Simulation summary

compound & symmetry & case & theory & remark & result & measured \\
\hline
Li$_{2}$TaNbO$_{6}$ & R3, #146 & -2.25% biaxial strain in the (11-20) plane & PBEsol & - & electron band mass 0.98 m0 & - \\
Sc$_{3}$InAl$_{2}$N$_{6}$ & Cm, #8 & +1.5% biaxial strain in the (001) plane, other dimensions held & PBE & doubtful & hole effective mass (harmonic mean over directions) 0.625 m0 & - \\
GaSBr & - & isolated sheet, +0.5% biaxial strain in its plane & PBE0@PBE & - & calculated lowest direct bandgap 3.175 eV & - \\
AlSbP2Br2 & P2/m & - & PET-MAD-S 1.6 (machine-learned potential) & - & E$_{form}$ -0.24 eV per atom & - \\
Li$_{2}$Fe$_{2}$PAs & P4mm, #99 & +1% biaxial strain in the (110) plane & PBEsol & - & unit-cell parameter a 3.716 Å; cell parameter along the c axis 6.046 Å; calculated density 4.606 g/cm³; average nearest-neighbor distance 2.383 Å; distance from lithium to the closest atom in its first coordination shell 2.665 Å; largest Li–ligand distance in the first coordination shell 2.831 Å & - \\
Sb2Se2Te & R-3m & - & PBE+D3(BJ) & - & E$_{form}$ -0.20 eV per atom & - \\
alpha-cadmium sulfate & - & -4.5% uniaxial strain along [001] & PBE & - & unit-cell parameter a 6.709 Å; length of lattice vector b 4.864 Å; cell parameter along the c axis 4.667 Å; calculated density 4.546 g/cm³; average nearest-neighbor distance 1.620 Å; distance from oxygen to the closest atom in its first coordination shell 1.486 Å & CdSO4 (Pmn21): a = 6.558, b = 4.698, c = 4.719 Å (diffraction, on the paper's own axes); unstrained CdSO4 (orthorhombic, Pmn21): density 4.691 g/cm³ \\
Ni$_{3}$Al$_{4}$ & C2/m, #12 & +0.5% uniaxial strain along [001] & LDA & - & calculated bandgap energy 0.00 eV & - \\
GeHf3O8 & Pmmm & - & HSE06@PBE & - & calculated bandgap energy 3.13 eV & - \\
ε-dititanium nitride & P4$_{2}$/mnm, #136 & - & LDA & - & DOS near E$_{F}$ (about ±0.2 eV) 0.499 states/eV per atom & - \\
zinc-blende CdTe & F-43m & +1% uniaxial strain along [111] & PBE & - & calculated lowest direct bandgap 0.551 eV & unstrained CdTe (F-43m): band gap 1.44 eV (298 K) \\
ScVAs$_{2}$Br$_{2}$ & Pm, #6 & +1.5% uniaxial strain along [010] & PBE+D3(BJ) & - & unit-cell parameter a 6.078 Å; length of lattice vector b 3.604 Å; cell parameter along the c axis 6.292 Å; calculated density 4.887 g/cm³; average nearest-neighbor distance 2.508 Å; distance from scandium to the closest atom in its first coordination shell 2.671 Å & - \\